Calculated properties

At the r²SCAN+U+rVV10 level, Li2MnCl5 (space group I4/m) shows a site magnetic moment (max.) of 3.90 μB, a saturation magnetic polarisation J<sub>s</sub> of 0.00 T and an E(lowest non-FM order) − E(FM) of -19.4 meV per magnetic atom.
According to optB86b-vdW, Ga<sub>2</sub>SnCl<sub>8</sub> (space group C2/m) has an enthalpy of formation of -1.25 eV atom⁻¹.
At the DFT (PBE) level, ScCo<sub>3</sub>Al<sub>2</sub> (space group P-3m1) shows an enthalpy of formation of -0.51 eV atom⁻¹.
At the r²SCAN+U level, VW<sub>2</sub>O<sub>6</sub> (space group P4<sub>2</sub>/mnm) shows a theoretical energy gap of 0.56 eV.
At the r2SCAN meta-GGA level, Ti<sub>2</sub>Ni<sub>2</sub>Be<sub>15</sub> (space group R-3m) shows a net magnetic moment μ of 0.00 μB/atom.
According to r²SCAN+D4, Sb<sub>2</sub>O<sub>3</sub> (space group R3m) has a cell volume per atom of 21.8 Å³ per atom. Experiment gives Sb2O3 (Fd-3m) a volume of 17.17 Å³/atom (diffraction).
According to DFT (PBE), Be2GaF7 (space group P21) has an enthalpy of formation of -2.97 eV atom⁻¹.
According to HSE06 hybrid DFT, montroydite (HgO) has a theoretical lowest direct bandgap of 2.86 eV.
According to r2SCAN meta-GGA, ScIr<sub>2</sub>Si<sub>2</sub> (space group I4/mmm) has an enthalpy of formation of -1.06 eV atom⁻¹.
At the r2SCAN meta-GGA level, GdTiVN4 (space group Amm2) shows an enthalpy of formation of -1.37 eV atom⁻¹.
According to r2SCAN meta-GGA, Gd<sub>2</sub>CdGe<sub>2</sub> (space group P4/mbm) has a site magnetic moment (max.) of 7.13 μB, a saturation magnetic polarisation J<sub>s</sub> of 0.00 T, an unsigned degree of spin polarisation at E<sub>F</sub> of 0.0 % and an E(lowest non-FM order) − E(FM) of -13 meV per magnetic atom.
At the r²SCAN+rVV10 level, 6R-PbI<sub>2</sub> (space group R-3m) shows a bulk modulus B of 14 GPa. Experimentally, PbI2 (CdI2 type, P-3m1) has a bulk modulus of 15.44 GPa (298 K, adiabatic, Hill average of single-crystal elastic constants, Brillouin scattering).
According to r2SCAN meta-GGA, K<sub>2</sub>HfS<sub>3</sub> (space group C2/c) has an enthalpy of formation of -1.72 eV atom⁻¹.
At the r²SCAN+U level, NaCo3F8 (space group P-1, #2) shows a site magnetic moment (max.) of 3.11 μB, a saturation magnetic polarisation J<sub>s</sub> of 0.32 T and an E(lowest non-FM order) − E(FM) of -30.7 meV per magnetic atom.
At the r²SCAN+rVV10 level, Pt<sub>2</sub>SeS (space group P-4m2) shows a cell volume per atom of 19.9 Å³ per atom.
According to r²SCAN+U, Tl<sub>2</sub>MnI<sub>4</sub> (space group Cmmm) has a cell volume per atom of 46.1 Å³ per atom.
According to r2SCAN meta-GGA, NbIr (space group P4/mmm) has a mass density of 14.95 g/cc, an energy above the convex hull of competing phases of -5 meV/atom, a cohesive energy of 7.37 eV atom⁻¹ and a density of states at the Fermi level of 0.75 per eV per atom. In experiments on it, the density is 15.2 g/cm³ (L1_0).
According to r2SCAN meta-GGA, KBaNb2O6 (space group Fm-3m, #225) has a bulk modulus B of 192 GPa.
At the r2SCAN meta-GGA level, V<sub>2</sub>Mn<sub>2</sub>Fe (space group P4/nmm) shows a site magnetic moment (max.) of 3.43 μB, a saturation magnetic polarisation J<sub>s</sub> of 0.77 T and an unsigned degree of spin polarisation at E<sub>F</sub> of 28 %.
According to r2SCAN meta-GGA, CeMg2Si2 (space group P4/mmm) has a net magnetic moment μ of 0.00 μB/atom.
At the HSE06 hybrid DFT level, HfCl<sub>2</sub> (space group R3m) shows a theoretical energy gap of 1.42 eV.
At the r²SCAN+U level, ZnNiF5 (space group C2/c) shows a site magnetic moment (max.) of 0.97 μB, a saturation magnetic polarisation J<sub>s</sub> of 0.00 T and an E(lowest non-FM order) − E(FM) of -24 meV per magnetic atom.
At the r2SCAN meta-GGA level, CeNbO<sub>4</sub> (space group C2/c) shows an enthalpy of formation of -3.39 eV atom⁻¹.
According to r2SCAN meta-GGA, Lu<sub>2</sub>O<sub>2</sub>(SO<sub>3</sub>) (space group Cc) has an enthalpy of formation of -2.94 eV atom⁻¹.